When Tl3Y5O12 (R-3) is calculated with HSE, the volume is 15 Å³/atom.
We ran HSE on orthorhombic NaNbO3 (Fddd) and found that its volume is 13 Å³/atom. In experiments on NaNbO3 (Pbcm), the volume is 11.89 Å³/atom (diffraction).
We ran r²SCAN on monoclinic NbNi3 (P2_1/m) and found that its volume is 12 Å³/atom. As measured, NbNi3 (Pmmn) has a volume of 12.32 Å³/atom (diffraction).
When tetragonal La4Y26HgN30 (P4/mmm) is calculated with r²SCAN, the volume is 16 Å³/atom.
When monoclinic C3H3O3N3 (C2/c) is calculated with r2SCAN+rVV10, the volume is 10 Å³/atom. In experiments on C3H3O3N3 (C2/c), the volume is 9.82 Å³/atom (diffraction).
When Na2ScIO6 (R-3) is calculated with r²SCAN, the volume is 12 Å³/atom.
We ran r²SCAN on tetragonal Mg3Hg2Be5F20 (I4_1/amd) and found that its volume is 11 Å³/atom.
We ran revTPSS on trigonal Hf2BBi2 (P-3m1) and found that its volume is 23 Å³/atom.
When Ti4Au4C3 (P-3m1) is calculated with r²SCAN, the volume is 14 Å³/atom.
We ran r²SCAN on orthorhombic SrRhAl2 (Cmcm) and found that its volume is 22 Å³/atom.
We ran r2SCAN+rVV10 on trigonal TaTeSe (P-3m1) and found that its volume is 25 Å³/atom.
When monoclinic LaSmYMgO5Cl (P2_1/c) is calculated with r²SCAN, the volume is 15 Å³/atom.